Calculated properties

PET-OMat-S (machine-learned potential) predicts that Ge4 N8 Si1 Sn1 (I-4, tetragonal) (remark: without LO-TO splitting) has a highest-frequency Γ mode without LO–TO splitting of 828 cm^-1.

HISS+SOC gives CdHg3Te4 (I-42m) (-2% biaxial strain in the (100) plane) a calculated bandgap of 0.3 eV.

DFT (PBEsol) gives Ca4 Ga1 O8 Ta1 (Cmmm, orthorhombic) a photon energy at which the absorption coefficient reaches 10 μm⁻¹ of 4.131 eV, a reflectivity at 589 nm of 14.04 %, a n at 589 nm of 2.199, an imaginary part of the refractive index at 589 nm of 0.000, a n at 193 nm of 2.300 and an imaginary part of the refractive index at 193 nm of 1.093.

r2SCAN meta-GGA predicts that Ni1 Pd2 Si8 Ti5 (Pm, monoclinic) (biaxially strained by -1% in the (001) plane) has a volume per atom of 14 Å3/atom.

rVV10 gives C6H4Te4 (P21/c, monoclinic) a formation energy from the elements of 0.4 eV/atom.

r2SCAN meta-GGA predicts that PbReF6 (R-3m) (remark: doubtful) has a hole effective mass (harmonic mean over directions) of 3.179 m_0.

In the lab, unstrained Cu2ZnSiS4 (wurtz-stannite, Pmn21) shows a smallest direct gap of 3.39 eV (single crystal, E perpendicular to c, extrapolated to 0 K, piezoreflectance). DD-r2SCANH gives orthorhombic CZSiS (uniaxially strained by +1.5% along [001], zero transverse strain) a calculated smallest valence-to-conduction band gap at the same k-point of 2.716 eV and a median optical transition energy of 7.266 eV.

mBEEF gives RbAg2TlSe2 (Pmma) (remark: doubtful: it includes the strain energy of another functional's geometry) an E − E(P-3m1 order, 25% unlike pairs) of 9.538 meV atom⁻¹.

r2SCAN+D3(BJ) gives Hf2 S7 Se1 Zr2 (P3m1, trigonal) a volume per atom of 23 Å3/atom.

DFT (PBEsol) predicts that K2AgLaCl6 (Fm-3m) has a ρ of 2.881 g/cm^3, a mean NN distance of 2.884 Å, a unit cell dimension a of 10.74 Å and a ⟨d⟩ from the K site to its 12 NNs of 3.798 Å.

TASK predicts that Ba2 Br6 K1 Tl1 (R3, rhombohedral) has a calculated bandgap of 6.3 eV.

Experiment gives Ag2 Ba1 (Imma) a volume of 27.99 Å³/atom (293 K, diffraction). HSE06 hybrid DFT predicts that Ag2 Ba1 (Cmmm, orthorhombic) has a volume per atom of 31 Å3/atom.

r2SCAN meta-GGA predicts that double perovskite LiBa2O6I (remark: doubtful) has a hole effective mass (harmonic mean over directions) of 1.556 m_0.

EAM (force field) predicts that Al1 Pt2 Ti1 (P4/mmm, tetragonal) (remark: doubtful: it relaxed to a cell whose proportions differ from the given one's by over 8%) has a frequency of the lowest Γ-point optical mode (negative values denote imaginary frequencies) of 63.67 cm^-1.

HSE06 hybrid DFT predicts that Cu3 Ni2 (Immm, orthorhombic) has a calculated bandgap of 0.0 eV.

PET-OMat-S (machine-learned potential) predicts that Bi1 N3 Pu4 (Pm-3m, cubic) has a volume per atom of 20 Å3/atom.

In the lab, B2O3 (hexagonal, P3121) shows a formation enthalpy of -1273.5 kJ/mol (298 K). RPA@r2SCAN gives beta-boric oxide (Cmc21, orthorhombic) a formation energy from the elements of -2.6 eV/atom.

DFT (PBEsol) predicts that IrCo8 (I4/mmm) has a net magnetic moment μ of 1.5 μB per atom.

r2SCAN+rVV10 gives Al1 Mo4 Ti1 W2 (R-3m, rhombohedral) (ordered, space group R-3m, 50% unlike pairs) an electronic density of states near the Fermi level (within about 0.4 eV) of 0.863 states/eV per atom.

TM predicts that BaCrS2 (P4/nmm) (+3% biaxial strain in the (001) plane) has a volume per atom of 25 Å3/atom.

DFT-LDA predicts that Al1 B2 Ga2 N5 (Imm2, orthorhombic) (+1.8% [010]/[001] shear strain) has a calculated smallest valence-to-conduction band gap at the same k-point of 2.919 eV.

r2SCAN meta-GGA predicts that B4P3Bi (Amm2) has a polycrystalline shear modulus in the Voigt-Reuss-Hill approximation of 123.6 GPa, an aggregate Young's modulus Y (VRH) of 285.8 GPa, a Hill-averaged Poisson ratio of 0.156, an aggregate compressional wave velocity VP of 7.598 km s⁻¹, a speed of sound (shear waves, polycrystal) of 4.850 km s⁻¹ and a Debye temperature ΘD from the average sound velocity of 664.3 K.

r2SCAN+rVV10 gives BaSrTl4O4 (P2/m) a ρ of 8.603 g/cm^3, a mean NN distance of 2.568 Å, a unit cell dimension a of 6.392 Å, a unit cell dimension b of 3.661 Å, a lattice constant c of 9.371 Å and a ∠(a, c) of the conventional cell of 103.1 °.

r2SCAN+rVV10 predicts that Mo1 Se8 Ti2 V1 (Cm, monoclinic) has an electronic density of states near the Fermi level (within about 0.4 eV) of 0.460 states/eV per atom, a spin polarization near the Fermi level of 27.69 % and a maximum spin magnetic moment on a single atom of 1.087 μB.